DFT results

[PET-OMat-S (machine-learned potential)] VNb (space group Pmm2): volume = 16.0 Å³/atom
[rSCAN] MgLa3Mn (space group Pm-3m): volume = 30.0 Å³/atom
[B3LYP] Pb5SnS3Te3 (space group P3m1): calculated band gap = 1.18 eV
[optB88-vdW] ordered In0.2Sc0.8N (space group I4/m), biaxial ε_∥ = +1.5%, (001) plane (remark: doubtful): mean electron effective mass = 0.58 m_e
[DFT (PBEsol)] Sr2RuFeS6 (space group C2/m): density = 4.537 g/cm³, mean distance to the nearest neighbour = 2.422 Å, lattice constant a = 11.27 Å, lattice constant b = 6.191 Å, lattice constant c = 6.918 Å, β of the conventional cell = 127.3 °
[SevenNet-0+D3(BJ) (machine-learned potential)] C2As4O4Se3 (space group C2/c): volume = 19.8 Å³/atom
[r2SCAN meta-GGA] ordered Cd0.6Zn0.4Te (space group Cm), under biaxial strain of +1.6% in the (100) plane, other dimensions fixed (remark: doubtful): energy relative to the unstrained cell = 4.451 meV/atom
[rev-vdW-DF2] B2S2O9 (space group C2), biaxial ε_∥ = +0.5%, (001) plane: mean electron effective mass = 0.68 m_e
[HSE06+D3(BJ)] O (space group C2/m), at 1.5 GPa (remark: doubtful): mean electron effective mass = 1.15 m_e
[MS2] SrGaSiH (space group P3m1): volume = 18.8 Å³/atom; vs experiment: volume = 19.00 Å³/atom (diffraction)
[PBE0] C16H6N4O4 (space group P21), at 4.5 GPa: calculated band gap = 2.37 eV
[SevenNet-l3i5 (machine-learned potential)] AuBiOSe (space group P4/nmm) (remark: without LO-TO splitting): highest zone-center phonon frequency = 418 cm-1